orthorhombic Hf2WCoB4 [Immm] was studied in DFT-PBE, where its K_0 equals 216 GPa. Gd2NHCl2 [P-4m2] was studied in DFT-PBE, where its V/N equals 20.0 Å³ per atom. As measured, LuFe4Al8 (I4/mmm) has a volume of 14.77 Å³/atom (diffraction). Within DFT-PBE, tetragonal LuFe4Al8 [I4/mmm] is found to have a V/N of 14.4 Å³ per atom. As measured, Li3TaO4 (alloy, Fm-3m) has a band gap of 4.65 eV. orthorhombic Li3TaO4 (lithium orthotantalate) [Pnma] was studied in DFT-HSE06, where its calculated energy band gap equals 6.67 eV. Within DFT-PBE, orthorhombic CeBC3 [Pbam] is found to have a V/N of 10.7 Å³ per atom. CuPt-type In0.5Ga0.5P was studied in DD-RSH-CAM with spin-orbit coupling, where its calculated DD-RSH-CAM minimum direct gap minus fundamental gap equals 0.00 eV. Within DFT-r2SCAN, Ba2CaReO6 [Fm-3m] is found to have a calculated energy band gap of 0.00 eV. Within r²SCAN+U, NiF4 [I4/mmm] is found to have a net magnetization of 0.25 μB per atom. cubic Ni5Fe4S8 [F-43m] was studied in DFT-r2SCAN, where its shear modulus equals 34 GPa and its elastic modulus (E) equals 90 GPa. stetindite (cerium(IV) silicate) was studied in DFT-PBE, where its density equals 4.94 g/cm³, its decomposition energy ΔE_d (compound minus competing phases) equals 31 meV atom⁻¹ and its E_coh equals 6.65 eV per atom. hexagonal Sr2CdF6 [P-62m] was studied in DFT-r2SCAN, where its V/N equals 13.5 Å³ per atom. rhombohedral Ca3Cu2Al7 [R-3m] was studied in DFT-r2SCAN, where its density equals 3.17 g/cm³, its E_coh equals 3.62 eV per atom and its density of states at the Fermi energy equals 0.36 per eV per atom. As measured, Pb(OH)Cl (laurionite, Pnma) has a formation enthalpy of -110.1 kcal/mol. paralaurionite (lead hydroxychloride) was studied in r²SCAN+rVV10, where its formation enthalpy equals -1.33 eV per atom. Within r²SCAN+rVV10, rhombohedral Tl2Lu3AsSe4 [R-3m] is found to have a density of 8.28 g/cm³, a decomposition energy ΔE_d (compound minus competing phases) of 2 meV atom⁻¹ and an E_coh of 4.79 eV per atom. monoclinic LiNi3FeO5 [Cm] was studied in r²SCAN+U, where its formation enthalpy equals -1.51 eV per atom. Within r²SCAN+U, MnCrI4 [P2/c] is found to have a maximum local magnetic moment of 4.62 μB, a spontaneous magnetization of 0.00 T and an energy gain of the FM state over the most stable alternative spin configuration of -1 meV per magnetic atom. Within r²SCAN+rVV10, trigonal TlPrHg2Te4 [P-3m1] (remark: 4f moments left out) is found to have a net magnetization of 0.00 μB per atom. Within DD-RSH-CAM with spin-orbit coupling, tetragonal SrHgSiS4 [I-4] is found to have a calculated DD-RSH-CAM minimum direct gap minus fundamental gap of 0.76 eV. rhombohedral K4Fe3F12 [R-3m] was studied in DFT-PBE, where its density equals 3.25 g/cm³, its decomposition energy ΔE_d (compound minus competing phases) equals 6 meV atom⁻¹ and its E_coh equals 4.17 eV per atom. LiPd3 [Pm-3m] was studied in DFT-PBE, where its net magnetization equals 0.00 μB per atom. Within DFT-r2SCAN, AgVCl6 [R-3] is found to have a V/N of 22.8 Å³ per atom. AgAsF6 [R-3m] was studied in DFT-r2SCAN, where its V/N equals 12.6 Å³ per atom. orthorhombic FeSi2S5 [C2221] was studied in DFT-r2SCAN, where its formation enthalpy equals -0.68 eV per atom. rhombohedral NaRuO3 [R-3] was studied in DFT-r2SCAN, where its maximum local magnetic moment equals 1.40 μB, its spontaneous magnetization equals 0.00 T and its energy gain of the FM state over the most stable alternative spin configuration equals -208 meV per magnetic atom. tetragonal BaAg2(CN)4 [I4/mmm] was studied in DFT-r2SCAN, where its density equals 3.42 g/cm³, its decomposition energy ΔE_d (compound minus competing phases) equals 313 meV atom⁻¹ and its E_coh equals 5.25 eV per atom. Within DFT-r2SCAN, Tl2HgSnSe4 [I-42m] is found to have a formation enthalpy of -0.44 eV per atom. Within r²SCAN+rVV10, monoclinic CsRb2YBr6 [Pc] is found to have a density of 3.70 g/cm³, a decomposition energy ΔE_d (compound minus competing phases) of 24 meV atom⁻¹ and an E_coh of 3.67 eV per atom. orthorhombic CuRhNb2O8 [Imm2] was studied in r²SCAN+rVV10, where its density equals 6.07 g/cm³, its E_coh equals 5.88 eV per atom and its density of states at the Fermi energy equals 0.225 per eV per atom. Within DFT-r2SCAN, monoclinic V2FePt3 [C2/m] is found to have a net magnetization of 0.00 μB per atom. Within HSE06+D3, orthorhombic AgHgTeI [Pmma] is found to have a V/N of 32.8 Å³ per atom. RbFeZnP2 [I-4m2] was studied in DFT-r2SCAN, where its net magnetization equals 0.00 μB per atom. Within r²SCAN+D4, LiOH·4H2O [Cm] is found to have a calculated minimum direct band gap of 5.46 eV.